PW91 run on LuPdGe [P6_3mc] finished: volume = 19.3 Å³/atom
LDA run on Ti2Ni2GeSi [P2_1/m] finished: volume = 12.7 Å³/atom
GGA-PBEsol run on CoIr2 [P-3m1] finished: volume = 13.0 Å³/atom
CHGNet 0.3.0 (machine-learned potential) run on Zr4WC5 [R-3m], uniaxial strain ∥ [0001]: -1.2% finished: volume = 12.5 Å³/atom
GGA-PBEsol run on YSc2AlN4 [Cccm] finished: volume = 11.4 Å³/atom
SevenNet-l3i5 (machine-learned potential) run on NiAl [R-3m] finished: volume = 12.5 Å³/atom [experiment: NiAl (Pm-3m): volume 11.96 Å³/atom (diffraction)]
PBE+U run on Cr3Fe2PdO8 [C2/m] finished: volume = 11.4 Å³/atom
r²SCAN run on KNbSe3 [R3m], 4.5 GPa finished: volume = 25.4 Å³/atom
GGA-PBE run on Cs2Zn3N2O [P6/mmm] finished: volume = 30.5 Å³/atom
rev-vdW-DF2 run on ZnO [P4/mmm], biaxial ε_∥ = -2%, (001) plane (remark: doubtful) finished: volume = 13.8 Å³/atom [experiment: unstrained ZnO (P63mc): volume 11.90 Å³/atom (293 K, diffraction)]
PET-OMat-S (machine-learned potential) run on ordered Mg0.25Zn0.75O [Pmm2], biaxial ε_∥ = -3%, (001) plane finished: volume = 12.1 Å³/atom
MACE-MPA-0 (machine-learned potential) run on PbBeS2 [R3m] finished: volume = 22.5 Å³/atom
vdW-DF-cx run on ReO3-type AlF3, biaxial ε_∥ = -2%, (001) plane finished: volume = 11.6 Å³/atom [experiment: unstrained AlF3 (R-3c): volume 10.92 Å³/atom (diffraction)]
SevenNet-0+D3(BJ) (machine-learned potential) run on Mg2SiO4 [Pbam] finished: volume = 8.8 Å³/atom [experiment: Mg2SiO4 (Pnma): volume 10.37 Å³/atom (295 K, diffraction)]
PET-OMat-S (machine-learned potential) run on ErYAgCd [F-43m] finished: volume = 24.9 Å³/atom
rev-vdW-DF2 run on Cd3Br4Cl2 [P-1], biaxial ε_∥ = -1.2%, (100) plane finished: volume = 27.5 Å³/atom
LAK run on Pb3SnTi2O9 [Cmmm], 4.5 GPa finished: volume = 12.7 Å³/atom
GGA-PBEsol run on GeZrO4 [P-4m2] finished: volume = 10.6 Å³/atom [experiment: GeZrO4 (I41/a): volume 10.41 Å³/atom (diffraction)]
r²SCAN run on ordered Ta0.5Nb0.5N [P3m1], 10 GPa finished: volume = 12.6 Å³/atom
LDA run on PtPd2NiSi4 [Pm], +1.5% biaxial strain in the (001) plane finished: volume = 14.0 Å³/atom
vdW-DF2 run on CsCu2Br3 [Cmcm] (remark: doubtful: it relaxed to a cell whose proportions differ from the given one's by over 8%) finished: volume = 32.9 Å³/atom [experiment: volume 29.52 Å³/atom (diffraction)]
PET-MAD-S 1.6 (machine-learned potential) run on Al2InAs [P6_3/mmc], 2 GPa finished: volume = 20.6 Å³/atom
PET-OMat-S (machine-learned potential) run on Nb4AlC3 MAX phase, uniaxial strain ∥ [1-100]: +0.75% finished: volume = 13.2 Å³/atom
PET-OMat-S (machine-learned potential) run on AuIn [Fm-3m] finished: volume = 23.9 Å³/atom
GGA-PBEsol run on cubic K2Sn2O3 finished: volume = 20.5 Å³/atom [experiment: K2Sn2O3 (R-3m): volume 21.28 Å³/atom (diffraction)]
r²SCAN run on W3Ge2Si4 [Cm], biaxial ε_∥ = +0.75%, (100) plane finished: volume = 14.1 Å³/atom
rSCAN run on WAl [P-6m2] finished: volume = 15.4 Å³/atom
LDA run on zinc blende Si0.5Ge0.5 finished: volume = 20.9 Å³/atom
AM05 run on ordered SnS0.5Se0.5 [R-3m] finished: volume = 25.1 Å³/atom
PET-MAD-S 1.6 (machine-learned potential) run on HfZrSi2O8 [I-4m2], 20 GPa finished: volume = 10.1 Å³/atom
SCAN run on TiCoPtAl [P4mm] finished: volume = 13.4 Å³/atom
rigid-ion Morse (force field) run on MgZn2O3 [C222_1] finished: volume = 11.8 Å³/atom